* Zr<sub>3</sub>Pt<sub>4</sub>P<sub>4</sub> (space group #121): PET-OMAD-S (machine-learned potential) volume 17.2 Å³/atom
* Ta<sub>2</sub>O<sub>5</sub> (space group #59), 5 GPa: HSE06 volume 13.5 Å³/atom [experiment: Ta2O5 (Pmmm) at ambient pressure: volume = 12.73 Å³/atom (diffraction)]
* Be<sub>2</sub>Zn<sub>3</sub>S<sub>4</sub>Te (space group #160): PBEsol volume 18.7 Å³/atom
* rhombohedral BeHgZn2S4 (space group R3m): r²SCAN+rVV10 volume 19.4 Å³/atom
* Cu3PSe4 (space group P-43m), -0.5% biaxial strain in the (001) plane: HSE06 volume 20.7 Å³/atom [experiment: unstrained Cu3PSe4 (Pmn21): volume = 20.45 Å³/atom (diffraction)]
* ordered FrNaTe<sub>0.75</sub>Se<sub>0.25</sub> (space group #107), [110] axis strained uniaxially by +2%: r2SCAN volume 40.6 Å³/atom
* MgCd<sub>2</sub>S<sub>3</sub> (space group #164): LDA+U volume 18.4 Å³/atom
* ordered MgS<sub>0.5</sub>Se<sub>0.5</sub> (space group #115), [001] axis strained uniaxially by +2.4%: PBEsol volume 24.4 Å³/atom
* BaSrCuO2Se (space group I4/mmm): HSE06 volume 19.0 Å³/atom
* FeSi-type RuSi (space group P213), -1.5% uniaxial strain along [001]: r2SCAN volume 13.0 Å³/atom
* Sc<sub>2</sub>PBi (space group #194), 2 GPa: LDA volume 20.6 Å³/atom
* rhombohedral BaTiO<sub>3</sub>, [1-100] axis strained uniaxially by -1.6%: PBEsol volume 12.6 Å³/atom [experiment: unstrained BaTiO3 (R3m): volume = 12.83 Å³/atom (diffraction)]
* HfN2O6F2 (space group P-3m1): HSE06+D3 volume 11.9 Å³/atom
* Al<sub>5</sub>N<sub>4</sub>P (space group #44): AM05 volume 11.9 Å³/atom
* Pt<sub>2</sub>Sn (space group #139): LAK volume 20.2 Å³/atom
* RhAl2 (space group Cmcm): LDA volume 13.7 Å³/atom
* Pt2Mo-type MoNi<sub>2</sub>: r2SCAN volume 12.0 Å³/atom
* ordered Ba<sub>2</sub>ZnSb<sub>1.5</sub>P<sub>0.5</sub> (space group #8): HSE06 volume 34.3 Å³/atom
* PbZnTe<sub>2</sub> (space group #8): rVV10 volume 35.6 Å³/atom
* Ca<sub>2</sub>AlTaO<sub>6</sub> (space group #225): PBEsol volume 11.2 Å³/atom
* Nb<sub>2</sub>RuMo (space group #12): HSE06 volume 15.9 Å³/atom
* MgTa2Ti (space group P4/mmm): LAK volume 19.1 Å³/atom
* SnGeSe<sub>3</sub> (space group #148): AM05 volume 24.6 Å³/atom
* CaMg2Ga4 (space group I4/mmm): PET-MAD-S 1.6 (machine-learned potential) volume 20.0 Å³/atom